Calculated properties

MoRe₃S₅Se₃ (space group Pm) / PBE+D3(BJ) / density of states N(E) averaged over approximately E_F ± 0.4 eV 0.368 states/eV per atom
hexagonal diamond silicon (space group P6₃/mmc), -2.25% biaxial strain parallel to (0001), zero out-of-plane strain / revPBE (remark: without LO-TO splitting) / highest optical phonon frequency at Γ 519 cm-1; vs experimental value: unstrained Si (4-layer polytype, P63/mmc): highest zone-centre phonon = 516 cm⁻¹ (powder, Raman at room temperature)
NaAgTe (space group Pnma), at 8 GPa / r2SCAN / a-axis lattice constant 7.284 Å / unit cell dimension b 4.358 Å / unit-cell parameter c 8.174 Å / calculated density 6.617 g/cm³ / avg. NN distance r_NN 2.831 Å / average Te-site bond length (9 nearest neighbors) 2.938 Å
NbGa3 (space group I4/mmm) / LDA / atomic volume 15.2 Å^3/atom; vs experimental value: volume = 15.69 Å³/atom (diffraction)
Sn2CdZnO4 (space group P4/mmm) / SevenNet-0 (machine-learned potential) / single-crystal elastic constant C44 17.69 GPa
ordered W₀.₂₅Mo₀.₇₅Te₂ (space group P-6m2) / LDA / m_e* 0.54 m_0
Ta₂Zr (space group I4/mmm) / PBEsol / a-axis lattice constant 3.349 Å / unit-cell parameter c 10.26 Å / calculated density 13.08 g/cm³ / avg. NN distance r_NN 2.844 Å / shortest bond length from Ta to its first coordination sphere 2.763 Å / maximum distance from Ta to its first-shell neighbors 3.349 Å
yttrium oxytelluride (space group I4/mmm) / revPBE / theoretical minimum direct energy gap 2.367 eV
GeHf₂N₄ (space group Pm) / PET-OMat-S (machine-learned potential) / atomic volume 15.1 Å^3/atom
Li2Sn2C3 (space group R3m) / r2SCAN / density of states N(E) averaged over approximately E_F ± 0.2 eV 0.304 states/eV per atom
O₈TaW₃ (space group Pmmm), under biaxial strain of -2.25% in the (100) plane / PET-OMAD-S (machine-learned potential) / E_strained − E_unstrained 18.77 meV per atom / mean biaxial stress (tension positive) -11.84 GPa
SnGeSi2O8 (space group Imm2), +0.5% uniaxial strain along [010] / PET-MAD-S 1.6 (machine-learned potential) / atomic volume 9.3 Å^3/atom
lead metastannate (space group P4/mbm) / vdW-DF-cx / ΔE_f -1.57 eV atom⁻¹
akimotoite (magnesium metasilicate) (space group R-3) / rigid-ion Morse (force field) / energy relative to the Ibam phase 91.88 meV per atom
AlGaInN₃ (space group P3m1) / PET-OMat-S (machine-learned potential) (remark: without LO-TO splitting) / highest optical phonon frequency at Γ 622 cm-1
L12 GeNi₃ / MS2 / mean Fermi velocity ⟨v_F⟩ 1.764 10⁵ m/s
sodium ferrate (space group Cmcm), -2.4% biaxial strain parallel to (001), zero out-of-plane strain / PBE / avg. NN distance r_NN 1.845 Å / shortest bond length from Fe to its first coordination sphere 1.640 Å / maximum distance from Fe to its first-shell neighbors 1.662 Å
ordered InAs₀.₅Sb₀.₅ (space group P-4m2), under an applied pressure of 4.5 GPa / r2SCAN / theoretical minimum direct energy gap 0.149 eV; vs experimental value: InAs0.5Sb0.5 (alloy, zinc blende, F-43m): band gap = 0.11 eV (film, 5 K, magneto-infrared transmission)
Ba₂O₆PbTi (space group P4/mmm) / PBE / ΔE_f -2.38 eV atom⁻¹
GaAl3PAs3 (space group Cm), -0.8% uniaxial strain along [010] / PET-MAD-S 1.6 (machine-learned potential) / atomic volume 22.2 Å^3/atom
As₄GaLiSn₂ (space group I-4), under an applied pressure of 3 GPa / PBE+D3(BJ) / theoretical minimum direct energy gap 0.436 eV
CSi₃ (space group P3m1), uniaxial strain ε = +2.4% along [0001] / PBE (remark: doubtful) / E_strained − E_unstrained 7.019 meV per atom
bismuth antimonide (space group F-43m) / AM05 / atomic volume 44.8 Å^3/atom
PtIrSi (space group F-43m) / PET-OMat-S (machine-learned potential) / single-crystal elastic constant C44 50.17 GPa / VRH Poisson's ratio 0.333 / polycrystalline P-wave velocity 4.727 km/s / speed of sound (shear waves, polycrystal) 2.367 km/s / Debye temperature from elastic constants 318.5 K